DFT results

GeSi4 in #8, +0.5% biaxial strain in the (100) plane by PBE => total energy per atom referenced to zero strain 0.601 meV atom⁻¹, average in-plane stress (σ_xx + σ_yy)/2 (tensile > 0) 0.924 GPa
Li2O in #225 by rigid-ion Morse (force field) (remark: without LO-TO splitting) => highest Γ-point phonon frequency 561 cm⁻¹ [experiment: highest zone-centre phonon 520 cm⁻¹ (antifluorite, powder, Raman spectroscopy)]